DFT results

We ran r²SCAN+rVV10 on SiS2 (space group P21/c) and found that its average volume per atom is 23.4 Å^3/atom. As measured, SiS2 (I-42d) has a volume of 21.34 Å³/atom (diffraction). We ran r²SCAN+U+rVV10 shifted to the HSE06 gap on monoclinic FePtBr6 (space group C2/c) and found that its calculated onset–gap separation (E_onset − E_gap) is 0.06 eV, its lowest photon energy with direct absorption coefficient α_dir ≥ 10 μm⁻¹ is 2.61 eV, its absorption coefficient at 589 nm from direct transitions is 2.7 per μm and its maximum theoretical PV efficiency for a 0.5-micrometer-thick absorber (direct absorption only) is 20.9 %. When tetragonal Hf2IrB2 (space group P4/mbm) is calculated with DFT (r2SCAN), the average volume per atom is 12.8 Å^3/atom. When trigonal TlErSnCl6 (space group P312) is calculated with r²SCAN+rVV10, the electron effective mass is 1.60 m_e. When NaCdAuTe2 (space group Pccm) is calculated with r²SCAN+rVV10, the occupation n_4d per Cd atom is 10, the Cd 4d-band center vs. VBM (occupied states) is -8.11 eV, the occupation n_5d per Au atom is 9.8, the Au 5d-band center vs. VBM (occupied states) is -3.13 eV, the occupation n_5s per Te atom is 1.9 and the Te 5s-band center vs. VBM (occupied states) is -10.59 eV. We ran r²SCAN+rVV10 on monoclinic Ba6As2P (space group P21/c) and found that its average net Bader charge per Ba atom is 0.97 e, its average net Bader charge per As atom is -1.94 e and its average net Bader charge per P atom is -1.91 e. We ran DFT (r2SCAN) on orthorhombic FeIr3 (space group Pmmm) and found that its E_f is -0.06 eV atom⁻¹. We ran DFT (r2SCAN) on Sc3Ni2Si4 (space group C2/m) and found that its optical reflectivity R at 450 nm is 44 %, its optical reflectivity R at 550 nm is 48 %, its optical reflectivity R at 633 nm is 49 % and its optical reflectivity R at 650 nm is 50 %. We ran r²SCAN+rVV10 on BaAuBi (space group I41md) and found that its plasma energy is 1.20 eV, its Fermi velocity vF (rms) is 3.94 ×10⁵ m/s, its ρλ is 160 ×10⁻¹⁶ Ω m², its lowest Drude plasma frequency is 1.08 eV, its highest plasma frequency ωp in any direction is 1.41 eV and its ρ × λ (best axis) is 143 ×10⁻¹⁶ Ω m². When tetragonal Co5Ga4Ge (space group P4/mmm) is calculated with DFT (r2SCAN), the average net Bader charge per Co atom is -0.28 e, the average net Bader charge per Ga atom is 0.33 e and the average net Bader charge per Ge atom is 0.09 e. We ran DFT (r2SCAN) on CaAgO2 (space group C2/m) and found that its average net Bader charge per Ag atom is 0.82 e, its average net Bader charge per Ca atom is 1.57 e and its average net Bader charge per O atom is -1.20 e. We ran DFT (r2SCAN) on Gd3SbO3 (space group C2/m) and found that its C46 is 2.1 GPa.